First-principles data

DFT (PBEsol) gives anatase TiO2 [I41/amd] (+3% biaxial strain in the (001) plane, other dimensions held) a mean NN distance of 1.983 Å, a distance from oxygen to the closest atom in its first coordination shell of 1.983 Å and a longest O bond length in the first coordination shell of 1.986 Å.
PET-OMat-S (machine-learned potential) gives Ag2Cu3NiSn2 [Pm, monoclinic] a bulk modulus B of 98 GPa.
DFT (PBEsol) gives β-Ge3N4 [P63/m] (started as P63) (remark: without LO-TO splitting) a highest-frequency Γ mode without LO–TO splitting of 890 cm⁻¹. Experiment gives Ge3N4 (Fd-3m) a highest zone-centre phonon of 854 cm⁻¹ (polycrystal, Raman).
Stillinger-Weber (force field) predicts that a sheet of MoSe2 (+2.4% uniaxial strain in its plane, at right angles to a shortest lattice vector, other dimensions held) (remark: without LO-TO splitting) has a highest-frequency Γ mode without LO–TO splitting of 404 cm⁻¹.
EAM (force field) gives AgAl2Cu [R3m, rhombohedral] (remark: doubtful: it relaxed to a cell whose proportions differ from the given one's by over 8%) an elastic tensor component C44 of 32.44 GPa, a Hill-averaged Poisson ratio of 0.355, an aggregate compressional wave velocity VP of 5.130 km s⁻¹, a transverse elastic wave velocity in the polycrystal of 2.433 km s⁻¹ and a θD^el of 325.8 K.
DFT (PBEsol) predicts that Br3Ge2I3K2 [Cm, monoclinic] has a direction-averaged hole mass mh (harmonic mean) of 0.072 m_e.
DFT (r2SCAN) predicts that CuSe [P4/nmm, tetragonal] has a density of states within about 0.2 eV of the Fermi energy of 0.661 states/eV per atom and a Fermi velocity averaged over the Fermi surface of 4.855 10⁵ m/s.
DFT (PBEsol) predicts that BiLa2O6Ti [R3, rhombohedral] (remark: doubtful) has a direction-averaged hole mass mh (harmonic mean) of 3.199 m_e.
DFT (PBE) predicts that rock-salt NTi [Fm-3m, cubic] (+1.5% biaxial strain in the (110) plane) (remark: without LO-TO splitting) has a highest-frequency Γ mode without LO–TO splitting of 497 cm⁻¹.
DFT-LDA gives K2PdC2 [P-3m1] a volume of 22.1 Å^3/atom.
mBJ gives O6Si2Ti [C2, monoclinic] a calculated VBM–CBM gap of 5.09 eV.
EAM (force field) predicts that TaZr [Cmmm, orthorhombic] has a volume of 20.3 Å^3/atom.
DFT (PBE) gives Al2GaP3 [P3m1, trigonal] a volume of 20.9 Å^3/atom.
rVV10 predicts that Ga2Ge2O5 [P-3m1, trigonal] has a formation energy of -1.32 eV per atom.
DFT (PBE) gives CuMnSb [I-4m2, tetragonal] (+2% uniaxial strain along [110]) a density of states within about 0.4 eV of the Fermi energy of 0.375 states/eV per atom, a maximum site-projected spin moment of 3.945 Bohr magnetons, an energy relative to the unstrained structure of 0.977 meV atom⁻¹ and a uniaxial stress (+ tensile, − compressive) of 0.956 GPa. When unstrained CuMnSb (cubic, F-43m) is measured, the ordered moment is 3.9 μB (for Mn, 4.2 K).
DFT-LDA gives a two-dimensional (2D) nanosheet of S3Se3Sn4Te2 (remark: doubtful) a workfunction of 5.62 eV.